DFT results

A 2D form of VScAs2Br2 [Pm] (1L nanosheet) was studied in rev-vdW-DF2, where its computed band gap equals 0.69 eV.
the ordered Mg0.5Cd0.5S0.5Se0.5 (11-20) surface [P3m1] (d_slab = 8.3 Å) was studied in HSE06@PBE, where its computed band gap equals 3.27 eV.
The (100) facet of Ag-Cu-Al compound AgCu2Al3 [C2] (d_slab = 9.1 Å) was studied in r²SCAN, where its computed band gap equals 0.00 eV.
The (11-20) facet of PtAs (platinum arsenide) [P6_3/mmc] (d_slab = 3.9 Å) was studied in PBE, where its computed band gap equals 0.00 eV.
The (11-20) surface of Mg2ZnS3 [P-3m1] (5.4 Å film) was studied in HSE06@PBE (remark: doubtful: the step to a band edge, which was taken from another method's bands, may not hold here), where its computed band gap equals 1.31 eV.
Within HSE06, the ordered Sn0.4Ge0.6Se0.4Te0.6 (010) surface [Cm] (d_slab = 8.3 Å) is found to have a computed band gap of 1.00 eV.
Within PBE+D3(BJ), the AgLaOS (100) surface [P4/nmm] (d_slab = 16.4 Å) is found to have a computed band gap of 1.12 eV.
A 2D form of Ga2InAl3TeSe5 was studied in PBEsol, where its computed band gap equals 1.98 eV.
Within PBE+D3, Ga3AsSb2 [P3m1] is found to have a computed band gap of 0.00 eV.
The (010) surface of BeVMn [Ama2] (7.7 Å film) was studied in PBEsol (remark: doubtful), where its computed band gap equals 0.00 eV.
BiSbTe2Se [R3m] was studied in r²SCAN+D3(BJ), where its computed band gap equals 0.38 eV.
K2NaNb3S9 (potassium sodium niobium sulfide) [P3m1] was studied in LDA, where its computed band gap equals 0.42 eV.
the ordered Ga0.8Al0.2P (11-20) surface [R3m] (d_slab = 3.9 Å) was studied in HSE03, where its computed band gap equals 2.44 eV.
When TiBaO3 (Pm-3m) is measured, the band gap is 3.41 eV (thermal gap from high-temperature equilibrium conductivity (above 600 C), conductivity minimum vs PO2). cubic perovskite TiBaO3 was studied in HSE06, where its computed band gap equals 3.26 eV.
Experimentally, Mg0.25Zn0.75Te (alloy, F-43m) has a band gap of 2.4 eV (UV-vis-NIR transmittance). ordered Mg0.25Zn0.75Te [I-42m] was studied in PBE, where its computed band gap equals 1.53 eV.
ordered Cs2Hf0.5Zr0.5I6 [R-3m] was studied in HSE06@PBE, where its computed band gap equals 2.99 eV.
Within HSE06, the ordered In0.4Ga0.4Al0.2Sb (11-20) surface [R3m] (d_slab = 4.5 Å) is found to have a computed band gap of 1.70 eV.
Within rev-vdW-DF2, the (10-10) facet of MoCrC2 (molybdenum chromium carbide) [P-3m1] (d_slab = 9.7 Å) (remark: doubtful) is found to have a computed band gap of 0.00 eV.
Experimentally, bulk AgCd (Pm-3m) has a band gap of 0 eV (metallic, no gap). The (110) facet of Ag-Cd compound AgCd [Pm-3m] (d_slab = 11.7 Å) was studied in r²SCAN+D3(BJ), where its computed band gap equals 0.00 eV.
Within HSE06+D3(BJ), Cs6BiSb [P4/mmm] is found to have a computed band gap of 0.86 eV.
the ordered MgSe0.4Te0.6 (100) surface [C2/m] (d_slab = 18.3 Å) was studied in PBE, where its computed band gap equals 1.12 eV.
Within r²SCAN, the (010) facet of Ga-Al-Bi compound GaAl2Bi3 [Imm2] (d_slab = 13.5 Å) is found to have a computed band gap of 0.31 eV.
In experiments on bulk Ge0.8Si0.2 (alloy, Fd-3m), the band gap is 0.86 eV (single crystal). the ordered Ge0.8Si0.2 (100) surface [C2/m] (11.5 Å thick hydrogen-passivated film) was studied in HSE06@PBE, where its computed band gap equals 1.59 eV.
Within PBEsol, the (010) facet of Pt-Pd-Zn compound PtPdZn2 [Cmcm] (d_slab = 8.1 Å) is found to have a computed band gap of 0.00 eV.